Calculated properties

Calculations on hexagonal ThCoGaH2 (P-6m2, no. 187) with r2SCAN+rVV10 yield a net spin moment of 0.00 μB per atom.
Calculations on Ce2Pt8Zn9 (R-3m) with GGA-PBE yield an E_form of -0.56 eV per atom.
With HSE06 with spin-orbit coupling, we obtain for rhombohedral PbSnO3 (R-3, no. 148) an offset of the lowest direct bandgap above the fundamental bandgap (HSE06 hybrid functional with spin–orbit interaction) of 0.09 eV and a HSE06 energy gap without minus with spin-orbit interaction of 0.16 eV.
Calculations on CeMg8Zn (Cm) with r²SCAN yield a density ρ of 2.96 g/cm³, a decomposition energy (negative if stable) of 91 meV per atom, a cohesive energy per atom of 1.91 eV per atom and a density of states at the Fermi level of 0.57 per eV per atom.
With optB86b-vdW, we obtain for monoclinic HgPdSe2 (C2/m, no. 12) an E_form of -0.23 eV per atom.
With r2SCAN+rVV10, we obtain for monoclinic Ag2PbO2 (C2/c, no. 15) an E_form of -0.65 eV per atom.
With r²SCAN, we obtain for TiSi2O6 (I-42d) an E_form of -3.05 eV per atom.
With GGA-PBE, we obtain for Sc4Mg4B6O5 (R-3m) a density ρ of 3.66 g/cm³, a decomposition energy (negative if stable) of 25 meV per atom, a cohesive energy per atom of 5.81 eV per atom and a density of states at the Fermi level of 0.23 per eV per atom.
With r2SCAN+rVV10 with independent particles and HSE06's gap, where absorption reaches 1 per μm, we obtain for monoclinic PdSeS (P2_1, no. 4) (gap: HSE06, wavelength: 2000, thickness: 500) (remark: by direct transitions alone, 0.39 eV above the indirect gap) a photon energy at which the absorption coefficient reaches 1 μm⁻¹ of 1.74 eV.
With r²SCAN, we obtain for rhombohedral DyGa3Ge3 (R3, no. 146) (remark: 4f moments left out) a net spin moment of 0.00 μB per atom.
With r²SCAN, we obtain for cubic NiH (F-43m, no. 216) a net spin moment of 0.00 μB per atom.
With r2SCAN+rVV10, we obtain for monoclinic Rb4RaU3O12 (Cm, no. 8) (no spin) an E_form of -2.99 eV per atom.
With r2SCANh, we obtain for Na2CrO4-type LiCoPO4 a mean atomic volume of 9.7 Å³/atom. Measurements on LiCoPO4 (Pnma) find a volume of 10.15 Å³/atom (298 K, diffraction).
With r²SCAN, we obtain for hexagonal TlCo2SbO6 (P-6c2, no. 188) (no spin) a mean atomic volume of 14.7 Å³/atom.
With r²SCAN, we obtain for ScB3O6 (R3) an incompressibility of 122 GPa.
With r²SCAN, we obtain for hexagonal LiBr (P6_3/mmc, no. 194) a net spin moment of 0.00 μB per atom.